When Y2HfN3 (P-3m1) is calculated with r²SCAN, harmonic, the top of the phonon spectrum by r2SCAN is 572 cm⁻¹, the lowest phonon among the waves that double the cell (negative if imaginary) by r2SCAN is 67 cm⁻¹ and the ratio of the lowest phonon gap's upper edge to its lower by r2SCAN (1 if there is no gap) is 1.323.

We ran linear response in r²SCAN on monoclinic Sb1 Sc3 Te2 (No. 15) and found that its electron-phonon coupling λ is 0.35.

When tetragonal Mo1 N4 Ti4 (No. 87) is calculated with r2SCAN meta-GGA, the shear modulus is 177 GPa and the Young's modulus is 436 GPa.

When Gd3Sc5O12 (Ia-3d) is calculated with r2SCAN meta-GGA, the volume is 13.3 Å³ per atom.

We ran r2SCAN meta-GGA on tetragonal Fe2 Ge2 Nd1 (No. 139) (remark: 4f moments left out) and found that its largest atomic moment is 2.82 μB, its magnetisation is 0.71 T, its size of the spin polarisation at Fermi level is 28 % and its lead of parallel spins over the best other order is 22 meV per magnetic atom. Experimentally, it has a saturation moment per atom of 0.64 μB (in a saturating field, along c, 2 K, SQUID magnetisation at 55 kOe).

We ran ensemble Monte Carlo (on r²SCAN's valleys corrected by HSE06, with an input set by hand) on Bi2TiO5 (Cmc21) (bands: hse06, direction: fastest, kelvin: 600, field: 100, length: 50, mass: 0.53, alpha: 0.08) (remark: with an input chosen by hand) and found that its maximum drift velocity of electrons at 600 K is 0.809 10⁷ cm/s, its field at which electrons reach 90% of their maximum velocity at 600 K is 630 kV/cm, its drift velocity of electrons at 100 kV/cm and 600 K is 0.15 10⁷ cm/s, its mean energy of electrons at 100 kV/cm and 600 K is 0.085 eV, its mean velocity of electrons over their first 50 nm at 100 kV/cm and 600 K is 0.15 10⁷ cm/s and its electron mobility along the field by Monte Carlo at 600 K is 16 cm²/(V s).

We ran r2SCAN meta-GGA on LaPtI (P-3m1) and found that its shear modulus is 8 GPa and its Young's modulus is 20 GPa.

We ran r²SCAN+U on AgCoF6 (P-1) and found that its magnetic moment is 0.00 μB per atom.

We ran ensemble Monte Carlo (on r²SCAN's valleys corrected by HSE06) on tetragonal In2 P4 Sn1 Zn1 (No. 82) (bands: hse06, direction: fastest, kelvin: 300, field: 100, length: 50) and found that its electron mobility along the field by Monte Carlo is 4200 cm²/(V s).

When tetragonal Al1 Ni2 Si3 (No. 115) is calculated with r2SCAN meta-GGA, the magnetic moment is 0.00 μB per atom.

When trirutile Ta2VO6 is calculated with r2SCAN meta-GGA, the bulk modulus is 209 GPa.

When Sc2TiRe3 (R-3m) is calculated with the Boltzmann equation for a metal (r²SCAN, scaled by Ziman's formula, with PBEsol's spin-orbit correction), the phonon-limited resistivity at 77 K by Ziman's formula in r2SCAN, with any correction for spin-orbit coupling is 3.53 μΩ cm.

When tetragonal Cd2 Hg1 Mg1 Se4 (No. 121) is calculated with r2SCAN meta-GGA, the electron-phonon coupling λ with 0.1 holes per atom in r2SCAN is 0.30, the logarithmic mean energy of the phonons that couple with 0.1 holes per atom in r2SCAN is 6.1 meV, the superconducting temperature by anisotropic theory with 0.1 holes per atom in r2SCAN is 0.0 K and the superconducting temperature with 0.1 holes per atom in r2SCAN is 0.0 K.

When the (100) surface of CoAsS (Pca21) (no spin) is calculated with r2SCAN meta-GGA, the surface energy is 1.19 J/m².

We ran Meep, on r²SCAN+rVV10 on alpha-SnO and found that its wire-grid extinction ratio at 365 nm is 25.4 dB and its wire-grid transmittance at 365 nm is 67 %.

When Zr3SiO8 (I-42m) is calculated with DFT-LDA, the formation energy is -3.64 eV per atom.

When orthorhombic B1 Cs1 Li2 S3 (No. 62) is calculated with r2SCAN meta-GGA, the lattice thermal conductivity along a at 300 K by the Boltzmann equation in r2SCAN is 0.55 W/(m K), the lattice thermal conductivity along b at 300 K by the Boltzmann equation in r2SCAN is 0.67 W/(m K), the lattice thermal conductivity along c at 300 K by the Boltzmann equation in r2SCAN is 0.59 W/(m K), the free path beyond which half of the heat is carried at 300 K by the Boltzmann equation in r2SCAN is 2.2 nm, the mean lattice thermal conductivity with one isotope of each element at 300 K by the Boltzmann equation in r2SCAN is 0.62 W/(m K) and the share of the heat-carrying phonons' scattering that is by four-phonon collisions at 300 K by the Boltzmann equation in r2SCAN is 21.3 %.

We ran r2SCAN meta-GGA on MgTa2N4 (Cmcm) and found that its formation energy is -1.21 eV per atom.

We ran r2SCAN meta-GGA on Mn3Co8Si5 (Pm-3m) and found that its magnetic moment is 1.06 μB per atom.

When trigonal K1 O6 Te1 V1 (No. 163) is calculated with r2SCAN meta-GGA (remark: without LO-TO splitting), the highest zone-center phonon is 708 cm⁻¹.

When tetragonal Nb1 P1 V2 (No. 86) is calculated with r2SCAN meta-GGA, the calculated band gap is 0.00 eV.

We ran r2SCAN meta-GGA on tetragonal Co1 Pt4 (No. 139) and found that its volume is 14.5 Å³ per atom.

When Ag2FeSnS4 (I-4) is calculated with HSE06 hybrid DFT, the calculated least direct gap is 1.68 eV.

When orthorhombic La3 Mn4 Sn4 (No. 71) is calculated with r²SCAN, from the optical spectrum, the plasma energy of the free electrons is 1.51 eV.

When orthorhombic Ag1 Bi1 S1 (No. 62) is calculated with r²SCAN+rVV10, the density is 6.99 g/cm³, the energy above competing phases is 175 meV/atom and the cohesive energy is 3.01 eV/atom.

When alpha-Bi(SeO3)Cl is calculated with r²SCAN+rVV10, the density is 5.72 g/cm³, the energy above competing phases is -18 meV/atom and the cohesive energy is 3.67 eV/atom.

We ran r2SCAN meta-GGA on Ba3As2P (P-62m) and found that its density is 4.64 g/cm³, its energy above competing phases is 2 meV/atom and its cohesive energy is 3.82 eV/atom.

We ran r²SCANh on orthorhombic Ge1 O8 Ti3 (No. 65) and found that its formation energy is -2.95 eV per atom.

We ran r²SCAN+rVV10, from the elastic constants on cubic Mg1 S1 (No. 216) and found that its longitudinal sound speed of a polycrystal is 6.53 km/s, its shear sound speed of a polycrystal is 3.15 km/s and its Debye temperature from the elastic constants is 367 K.

We ran Boltzmann equation in r²SCAN+U on orthorhombic Mn2 O4 Ti1 (No. 62) and found that its share of the lattice thermal conductivity that is tunnelling between modes at 300 K by the Boltzmann equation in r2SCAN+U is 27.00 % and its mean width of the phonons, as a share of their frequency, at 300 K by the Boltzmann equation in r2SCAN+U is 5.30 %.

We ran DFT (PBEsol) on tetragonal Co1 Ir3 (No. 139) and found that its calculated band gap is 0.00 eV.

When Ga2SiSe (I-42d) is calculated with HSE06 hybrid DFT, the volume is 23.4 Å³ per atom.